DFT results

crystal; symmetry; case; method; remark; result; experiment
As2PS6; P-31m; -; rev-vdW-DF2; -; compression modulus 31 GPa; -
Ca2HgBr6; C2/m; two-dimensional crystal, thickness of 3 layers; HSE12s+SOC; -; electron affinity χ 4.7 eV; -
Nb2CrMn; Fm-3m; (110) surface, 8.6 Å film; LDA; -; work function 4.8 eV; -
Sc4AsTe3; I4/mmm; -; PBEsol; -; "C33 144.0 GPa; C44 22.52 GPa; Hill-averaged Poisson ratio 0.281; longitudinal acoustic velocity (polycrystalline average) 4.651 km/s; isotropic aggregate VS 2.568 km/s; elastic-constant Debye temperature TD 297.8 K"; -
CuAu-ordered CuInS2; P-4m2; Cd substituting for In, 1 in 8; PBEsol; -; substitution energy E_sub 0.3 eV; -
MgCuSi; P31m; neutral Mg-on-Si antisite defect (next to 3 Cu and 6 Mg), periodic cell with 27 atoms; LAK; -; DOS within ~0.4 eV of EF 0.335 states/eV per atom; -
indium monosulfide (InS); Pnnm; -; mBEEF; -; "theoretical largest gap near EF 1.835 eV; theoretical energy separation between the highest filled and lowest empty states 1.835 eV"; band gap = 1.9 eV (orthorhombic)
AuNi5Se8; I-4m2; Bi substituting for Se (next to 1 Au and 3 Ni), 1 in 16; PBEsol; -; DOS within ~0.4 eV of EF 0.603 states/eV per atom; -
Hg2Zn3S4Se; Cm; -; Stillinger-Weber (force field); -; lowest q = 0 optical phonon frequency ν_opt (minus sign if imaginary) 56.99 cm-1; -
CsYCdBr6(11-20) slab; P312; d_slab = 10.7 Å; HSE06; -; electron affinity χ 3.2 eV; -
Au2CuZn4(0001) slab; R-3m; d_slab = 20.4 Å; PBEsol; doubtful; work function 4.3 eV; -
CdI2-type titanium ditelluride; -; two-dimensional crystal, thickness of 2 layers; LDA; -; work function 5.1 eV; TiTe2 (1T-CdI2 type, P-3m1): work function = 5.5 eV ((001) face, very-low-energy electron diffraction)
V3WAl2C2; P3m1; -; TM; -; theoretical electronic band gap 0.0 eV; -
beta-tungsten disilicide; -; La replacing W, 1-in-9 replacement; MS-B86bl; doubtful: it includes the strain energy of another functional's geometry; substitution energy E_sub 3.9 eV; -
BaCuBiAs(100) slab; P4/nmm; d_slab = 8.7 Å; HSE06; doubtful; work function 3.7 eV; -
Rh4Co(001) slab; C2/m; d_slab = 5.6 Å; PBEsol+DMFT; -; "largest screened d-shell local moment in the paramagnetic phase 1.104 μ_B; maximum short-time (τ = 0) d-shell moment 1.756 μ_B; m*/m_band 1.760"; -